First-principles data

CuNi7 in Fm-3m, Zn substituting for Ni (next to 12 Ni), 1 in 28 by DFT (r2SCAN) (remark: doubtful) → total magnetic moment per cell 17.86 Bohr magnetons
Zn8Ag5Cd3 in Pm-3m, #221 by vdW-DF2 → density of electronic states g(E) within roughly 0.4 eV on either side of the Fermi level 0.233 states/eV per atom
BiSb3Te6 in Cm, sheet, 2 layers by PBE+D3 → calculated min. direct gap 0.468 eV [measured: bulk BiSb3Te6 (alloy, R-3m): band gap 0.17 eV (FTIR absorption edge)]
RuGeO4 in Cmmm, (010) surface, 6.3 Å film by DFT (PBE) → calculated bandgap energy 0.00 eV